| Formula | Symmetry | System | Functional | Remark | Result | experimental value |
|---|---|---|---|---|---|---|
| TaSi2C3 | P3m1 | +1% strain applied along the [0001] axis | hybrid DFT (HSE06) | - | lowest optical phonon at the zone centre (negative if imaginary) 60.63 cm⁻¹ | - |
| 2H-WSe2 | P63/mmc | at 0.5 GPa | rev-vdW-DF2 | - | lowest optical phonon at the zone centre (negative if imaginary) 23.92 cm⁻¹; mean lattice thermal conductivity at 300 K 35.34 W/(m K); lattice thermal conductivity across the c axis at 300 K 51.31 W/(m K); lattice thermal conductivity along the c axis at 300 K 3.387 W/(m K); mean lattice thermal conductivity at 300 K with a single isotope of each element 37.95 W/(m K) | WSe2 (P63/mmc) at ambient pressure: thermal conductivity 40 W/(m K) (in the basal plane, 295 K, time-domain thermoreflectance), thermal conductivity 2.45 W/(m K) (along c, 295 K, time-domain thermoreflectance) |
| rhombohedral barium titanate | R3m | 15 GPa | DFT (r2SCAN) | doubtful: two programs disagree under PBEsol | lowest optical phonon at the zone centre (negative if imaginary) 132.4 cm⁻¹; mean linear thermal expansion coefficient at 300 K 7.877 10⁻⁶/K; mean Grüneisen parameter at 300 K 2.120 | BaTiO3 (perovskite, P4mm) at ambient pressure: linear thermal expansion coefficient 10 10⁻⁶/K (300 to 700 K); BaTiO3 (tetragonal perovskite, P4mm) at ambient pressure: Grüneisen parameter 1 (293 K) |
| CoPtSe4 | P2/m | +3% uniaxial strain along [010], other dimensions held | rVV10 | - | lowest optical phonon at the zone centre (negative if imaginary) 102.7 cm⁻¹ | - |
| MnP-type tungsten phosphide | - | +2% equibiaxial strain in (010), other strain components zero | PET-OMat-S (machine-learned potential) | - | lowest optical phonon at the zone centre (negative if imaginary) 103.0 cm⁻¹ | - |
| YTi2Fe3 | P4/mmm | - | DFT (PBEsol) | - | lowest optical phonon at the zone centre (negative if imaginary) 86.14 cm⁻¹ | - |
| ZrTaPt | P4/nmm | - | DFT (r2SCAN) | - | lowest optical phonon at the zone centre (negative if imaginary) 53.38 cm⁻¹ | - |
| ordered V5In0.5Ga0.5 | C2/m | +2% biaxial strain parallel to (100) | DFT (PBEsol) | - | lowest optical phonon at the zone centre (negative if imaginary) 57.39 cm⁻¹ | - |
| ScAgGa | P-6m2 | - | DFT (PBEsol) | - | lowest optical phonon at the zone centre (negative if imaginary) 93.44 cm⁻¹ | - |
| TaNi2Si2 | I4/mmm | - | PET-OMat-S (machine-learned potential) | - | lowest optical phonon at the zone centre (negative if imaginary) 132.5 cm⁻¹ | - |
| Ca3NP | P63/mmc | - | PET-MAD-S 1.6 (machine-learned potential) | - | lowest optical phonon at the zone centre (negative if imaginary) -42.01 cm⁻¹ | - |
| YScGe2O7 | C2 | -0.8% biaxial strain parallel to (001) | hybrid DFT (HSE06) | - | lowest optical phonon at the zone centre (negative if imaginary) 93.53 cm⁻¹ | - |
| ZrNbFe2 | P4/mmm | - | DFT (r2SCAN) | - | lowest optical phonon at the zone centre (negative if imaginary) 107.8 cm⁻¹ | - |
| Au5Ag | P-62m | +1.5% shear strain between [0001] and [11-20] | DFT (PBEsol) | - | lowest optical phonon at the zone centre (negative if imaginary) 47.40 cm⁻¹ | - |
| ordered Ga0.5Al0.5As | R3m | - | DFT (PBEsol) | - | lowest optical phonon at the zone centre (negative if imaginary) 51.85 cm⁻¹ | - |
| niobium gallium carbide MAX phase | P63/mmc | - | DFT (r2SCAN) | - | lowest optical phonon at the zone centre (negative if imaginary) 83.15 cm⁻¹ | - |
| TiAgCo4 | F-43m | - | MACE-MPA-0 (machine-learned potential) | - | lowest optical phonon at the zone centre (negative if imaginary) 108.1 cm⁻¹ | - |
| Bi2Te2SeS | P-1 | - | DFT (r2SCAN) | - | lowest optical phonon at the zone centre (negative if imaginary) 34.86 cm⁻¹ | - |
| tetradymite-type Sb2SeTe2 | R-3m | +2.25% shear, axes [1-100] and [0001] | rVV10 | - | lowest optical phonon at the zone centre (negative if imaginary) 41.17 cm⁻¹ | - |
| BaNbRhAs2 | I-4m2 | - | DFT (PBEsol) | - | lowest optical phonon at the zone centre (negative if imaginary) 66.30 cm⁻¹ | - |
| InAl3P3Bi | P3m1 | - | DFT (PBEsol) | - | lowest optical phonon at the zone centre (negative if imaginary) 34.98 cm⁻¹ | - |
| LiNbCu4 | F-43m | - | PET-OMat-S (machine-learned potential) | - | lowest optical phonon at the zone centre (negative if imaginary) 74.36 cm⁻¹ | - |
| NbCuRhAl | P4mm | - | DFT (PBEsol) | - | lowest optical phonon at the zone centre (negative if imaginary) 147.4 cm⁻¹; resistivity from phonons at 300 K (in the basal plane) 24.93 μΩ cm; resistivity from phonons at 300 K (along c) 30.72 μΩ cm; electron-phonon coupling constant λ 0.546; electrons' mean free path at 300 K 5.423 nm | - |
| AlB2N3 | Cm | 7.5 GPa | r2SCAN+rVV10 | - | lowest optical phonon at the zone centre (negative if imaginary) 152.4 cm⁻¹; mean lattice thermal conductivity at 300 K 184.8 W/(m K); mean lattice thermal conductivity at 300 K with a single isotope of each element 193.8 W/(m K) | - |